Simulation summary

At the MS2 level, a sheet of PbSnO2 (+2% uniaxial strain in its plane, at right angles to a shortest lattice vector, other dimensions held) shows a calculated bandgap of 2.5 eV.

At the DFT-HSE06 level, In1 O3 Sc1 (R3m, #160) shows a calculated bandgap of 3.8 eV.

According to rSCAN, Al5 B1 N3 P3 (Cm, #8) (P = 3 GPa) has a calculated bandgap of 0.2 eV.

At the PBEsol+U level, InAuO (Cmme) shows a calculated bandgap of 0.0 eV.

At the DFT-PBEsol level, cubic LiNbO3 shows a calculated bandgap of 1.7 eV. When LiNbO3 (trigonal, R3c) is measured, the band gap is 4.0 eV.

According to DFT-PBEsol, NbRh (Pmma) (+1.5% shear strain between [010] and [100]) has a calculated bandgap of 0.0 eV. Measurements on unstrained NbRh (B19, Pmma) find a band gap of 0 eV (a metal, no gap).

At the DFT-HSE06 level, Ge3 S1 Se3 Sn1 (Pm, #6) (P = 2 GPa) shows a calculated bandgap of 0.9 eV.

According to DFT-r2SCAN, Co4 Ru1 Si10 (Immm, #71) (+0.75% isotropic strain within the (001) plane) has a calculated bandgap of 0.0 eV.

According to DFT (LDA), Mg4SSe3 (P3m1) has a calculated bandgap of 2.5 eV.

According to DFT-PBE, B2 Co1 Fe1 (I-4m2, #119) (-0.75% isotropic strain within the (001) plane) has a calculated bandgap of 0.0 eV.

According to DFT (LDA), C1 Mo3 N1 Ta1 (Cm, #8) (+0.75% isotropic strain within the (001) plane) has a calculated bandgap of 0.0 eV.

At the PBE+D3(BJ) level, Al1 As5 Ga7 P3 (Cm, #8) (+3% uniaxial deformation along [001]) shows a calculated bandgap of 0.6 eV.

At the DFT-HSE06 level, Ba1 O3 Ti1 (Amm2, #38) (ε_biax = +1.5% in the (001) plane, all other strains zero) shows a calculated bandgap of 3.9 eV. Measurements on Ba1 O3 Ti1 (P4mm) find a band gap of 3.3 eV (n-type).

At the DFT-PBE level, Na3As (P63/mmc) (remark: doubtful: the gap is so narrow that the bands may be crossed or inverted) shows a calculated bandgap of 0.1 eV.

According to DFT (LDA), ordered In0.5Ga0.5N (P3m1, #156) (in the InAlN2 lattice) has a calculated bandgap of 0.5 eV. Experimentally, In0.5Ga0.5N (alloy, wurtzite, P63mc) has a band gap of 1.75 eV (film, 295 K, optical absorption).

According to HSEsol, rutile (TiO2) has a calculated bandgap of 3.4 eV. Measurements on it find a band gap of 3.0 eV (rutile, direct).

According to HSE06@PBE, ordered Ga1.5Al0.5O3 (R3, #146) (+1.6% isotropic strain within the (0001) plane) has a calculated bandgap of 4.9 eV. Experimentally, Ga1.5Al0.5O3 (alloy, monoclinic beta, C2/m) has a band gap of 5.15 eV (film, XPS energy loss onset).

According to GW (G0W0@PBE), SrCaF4 (P4/mmm) has a calculated bandgap of 10.0 eV.

According to HSE06@PBE, Cd2 Mg1 S3 (P63mc, #186) has a calculated bandgap of 2.5 eV.

According to DFT-PBE, Pb1 S1 Se1 Zn1 (R3m, #160) (in the PbCdSSe lattice) has a calculated bandgap of 1.3 eV.

According to DFT-PBE, Na2 O2 Pb1 (C2/c, #15) (in the Ag2PbO2 lattice) has a calculated bandgap of 1.7 eV.

At the DFT-r2SCAN level, Co1 Ni1 O6 Y2 (P-6m2, #187) (remark: not the ground state) shows a calculated bandgap of 0.0 eV.

According to DFT-PBEsol, Al3 C4 Zr2 (P63/mmc, #194) has a calculated bandgap of 0.0 eV.

At the PBE0 level, GeSi5C6 (P3m1) (on the lattice of PbSi5C6) shows a calculated bandgap of 3.4 eV.